Calculated properties

Task: estimate the PBE+rVV10L result for a sheet of As2Se3 (space group C2/m) (4 layers).
Answer: CBM depth below vacuum 4.51 eV

Task: estimate the PBEsol+U result for the (100) facet of O4SiTi (space group Cmmm) (9.4 Å thick).
Answer: CBM depth below vacuum 6.33 eV

Task: estimate the LAK result for a sheet of PtS2 (space group P-3m1) (1 layer).
Answer: CBM depth below vacuum 4.54 eV

Q: What does HSE06 hybrid DFT give for a nanosheet of monoclinic InSe (4-layer-thick film)?
A: The CBM depth below vacuum is 3.88 eV.
Measurements on InSe (layered, R3m) find an electron affinity of 4.45 eV (few layers).